r2SCAN+rVV10 gives TiNb2Te in P4/nmm, tetragonal a magnetization M of 0.00 Bohr magnetons per atom.
In experiments on OsSi (P213), the band gap is 0.34 eV (cubic FeSi type, 300 K). r²SCAN gives FeSi-type OsSi in P213, cubic a calculated Eg^dir of 0.67 eV.
Measurements on PbWO4 (I41/a) find an optical gap of 3.8 eV (Urbach fit of room-temperature absorption edge). HSE predicts that PbWO4 in I41/amd has a calculated Eg^dir of 4.78 eV.
GGA-PBEsol predicts that Sr3LaO4 in Pm-3m, cubic (wavelength: 555, thickness: 200) has a polarization contrast in reflectance at 555 nm of 0 points.